Task: estimate the SCAN+rVV10 result for YHI₂ (space group P6₃/mmc).
Answer: hole effective mass m_h* harmonically averaged over directions 1.571 mₑ

Q: What does DFT (LDA) give for NbTa₃S₈ (space group R3̄m) (in the unit cell of Ta₃NbSe₈)?
A: The D(E) averaged from about 0.4 eV below to about 0.4 eV above E_F is 0.549 states/eV per atom.

Task: estimate the PET-OMat-S (machine-learned potential) result for SnSi₇ (space group Pmm2) (under an applied pressure of 1 GPa).
Answer: lattice thermal conductivity at room temperature, averaged over x, y and z 38.05 W/m-K and average lattice thermal conductivity of the isotopically pure crystal at room temperature 40.83 W/m-K

Task: estimate the DFT-PBEsol result for PbCdSeTe (space group P3m1).
Answer: E_form -0.31 eV per atom

Task: estimate the rev-vdW-DF2 result for SnHfS₄ (space group P3m1) (+1.5% (0001) biaxial strain).
Answer: strain energy 4.712 meV per atom and average of the two in-plane principal stresses (tension taken as positive) 2.170 GPa

Task: estimate the r2SCAN+D3(BJ) result for Br (space group I4/m) (remark: doubtful: two programs disagree under rVV10).
Answer: calculated E_gap 1.46 eV

Q: What does rVV10 give for In4SeS3 (space group Cm) (-1% biaxial strain in the (100) plane)?
A: The lowest zone-center optical phonon frequency (negative if imaginary) is 42.75 1/cm.

Q: What does r2SCAN-L give for PbHfO3 (space group R3m)?
A: The average volume per atom is 14.3 Å^3/atom.
As measured, PbHfO3 (Pbam) has a volume of 14.12 Å³/atom (diffraction).